{"formula": "MgZn3S3Se", "sg": "#38", "case": "-3% equibiaxial strain in (001), other strain components zero", "xc": "HSE06 hybrid DFT", "calculated electronic band gap [eV]": 3.3}
{"formula": "Ti3N4", "sg": "#220", "case": "at the lattice parameters of Zr3N4", "xc": "DD-RSH-CAM", "calculated electronic band gap [eV]": 1.2, "expt.": "unstrained Ti3N4 (phase not stated): optical gap 0.93 eV"}
{"formula": "Cd2Hg2Se3Te", "sg": "Pm", "xc": "DFT-LDA", "calculated electronic band gap [eV]": 0.0}
{"formula": "AgInS2", "sg": "P3m1", "xc": "DFT (PBEsol)", "calculated electronic band gap [eV]": 0.6, "expt.": "AgInS2 (phase not stated): band gap 1.95 eV"}
{"formula": "ZnCuAl", "sg": "Ama2", "xc": "r2SCAN meta-GGA", "calculated electronic band gap [eV]": 0.0}
{"formula": "Mg3HgO4", "sg": "#47", "xc": "HSE06 hybrid DFT", "calculated electronic band gap [eV]": 1.2}
{"formula": "Hf2V3Pt", "sg": "#166", "case": "under uniaxial strain of +1.5% in the [0001] direction", "xc": "HSE06 hybrid DFT", "calculated electronic band gap [eV]": 0.0}
{"formula": "YbNi4Cd", "sg": "#216", "xc": "HISS", "calculated electronic band gap [eV]": 0.0}
{"formula": "SnGeSeTe", "sg": "#160", "case": "under biaxial strain of -1.5% in the (0001) plane", "xc": "mBJ", "calculated electronic band gap [eV]": 0.4}
{"formula": "CoB", "sg": "#62", "case": "under biaxial strain of +1.6% in the (001) plane", "xc": "HISS", "calculated electronic band gap [eV]": 0.0, "expt.": "unstrained CoB (Pnma): band gap 0 eV (a metal, no gap)"}
{"formula": "Pb2ZnO2I2", "sg": "C2/m", "case": "on the lattice of Pb2CdO2I2", "xc": "B3LYP", "calculated electronic band gap [eV]": 3.6}
{"formula": "GeSe", "sg": "#11", "case": "at the lattice parameters of SnSe", "xc": "TASK", "calculated electronic band gap [eV]": 1.5, "expt.": "unstrained GeSe (orthorhombic distorted rocksalt, Pnma): band gap 1.1 eV"}
{"formula": "BaLaPd2P2", "sg": "P-3m1", "case": "at 3 GPa", "xc": "HSEsol+SOC", "calculated electronic band gap [eV]": 0.0}
{"formula": "CuZn2Ga", "sg": "Pmm2", "xc": "DFT (PBEsol)", "calculated electronic band gap [eV]": 0.0}
{"formula": "ZnTe", "sg": "P6422", "xc": "r2SCAN meta-GGA", "calculated electronic band gap [eV]": 1.0, "expt.": "ZnTe (cubic, F-43m): band gap 2.2 eV (298 K)"}
{"formula": "KLaO2", "sg": "#166", "xc": "AM05", "calculated electronic band gap [eV]": 3.9}
{"formula": "Zr2N2O", "sg": "#139", "xc": "MN15", "calculated electronic band gap [eV]": 4.4}
{"formula": "BaSr2ZnSi2O8", "sg": "#164", "case": "under biaxial strain of -2.25% in the (11-20) plane", "xc": "HSE06 hybrid DFT", "calculated electronic band gap [eV]": 6.6}
{"formula": "Rb2GeF2Cl4", "sg": "#139", "case": "at the lattice parameters of Cs2GeF2Cl4", "xc": "HSE06 hybrid DFT", "calculated electronic band gap [eV]": 4.5}
{"formula": "YZr3Al8", "sg": "#156", "xc": "HSE06 hybrid DFT", "calculated electronic band gap [eV]": 0.0}
{"formula": "ZrIrP", "sg": "#216", "xc": "MN15-L", "calculated electronic band gap [eV]": 1.7}
{"formula": "LaHf2In3", "sg": "P4/mmm", "xc": "r2SCAN meta-GGA", "calculated electronic band gap [eV]": 0.0}
{"formula": "Cs2Ga2As2O", "sg": "#12", "xc": "revPBE0", "calculated electronic band gap [eV]": 2.4}
{"formula": "Sc3Rh2Zn", "sg": "#123", "xc": "MS-PBEl", "calculated electronic band gap [eV]": 0.0}
{"formula": "Cd5STe4", "sg": "#160", "case": "under uniaxial strain of +1.6% in the [1-100] direction", "xc": "DFT (PBEsol)", "calculated electronic band gap [eV]": 0.2}
{"formula": "CaAlInO4", "sg": "#11", "xc": "DFT (PBEsol)", "calculated electronic band gap [eV]": 2.9}
{"formula": "Mg4HgZnO6", "sg": "#12", "xc": "optB86b-vdW", "calculated electronic band gap [eV]": 1.5}
{"formula": "Ga5AlSb6", "sg": "#25", "xc": "HSEsol+SOC", "calculated electronic band gap [eV]": 0.6}
{"formula": "Ge4Si", "sg": "#12", "xc": "HSE06 hybrid DFT", "calculated electronic band gap [eV]": 1.0, "expt.": "Ge0.8Si0.2 (diamond, random alloy, Fd-3m): band gap 0.85 eV (300 K)"}
{"formula": "MgCdAs4", "sg": "F222", "xc": "B1WC", "calculated electronic band gap [eV]": 1.6}
{"formula": "Pt3PdSi2", "sg": "Cm", "xc": "optB86b-vdW", "calculated electronic band gap [eV]": 0.0}
{"formula": "Bi2InO4F", "sg": "#12", "xc": "HSE06 hybrid DFT", "calculated electronic band gap [eV]": 3.4}